compound; symmetry; lab value; method; calculated E_gap [eV]
Ga5P4As; Imm2, #44; Ga5P4As (alloy, F-43m): band gap = 2.2 eV (300 K); RPBE; 1.39
wolframite-type ScTaO4; -; -; HSE; 5.80